Computed values

## SnSi6C7 (space group R3m)
r²SCAN results
remark: doubtful: it includes the strain energy of another functional's geometry
E_form: -0.1 eV per atom

## trigonal ordered Sn0.25Si0.25Ge0.5 (space group P3m1), ε_[1-100] = +3.6%, uniaxial
GGA-PBE results
volume per atom: 26 Å3/atom

## hexagonal Ba1 In2 P2 (space group P63/mmc)
GGA-PBEsol results
volume per atom: 27 Å3/atom
experiment: Ba1 In2 P2 (P21/m): volume 26.92 Å³/atom (90 K, diffraction)

## rhombohedral Co1 Ir2 Ru2 (space group R3m), ε_[0001] = +4.5%, uniaxial
PET-OMat-S (machine-learned potential) results
E(ε) − E(0): 38.56 meV/atom
σ_uniaxial (tensile > 0): 19.10 GPa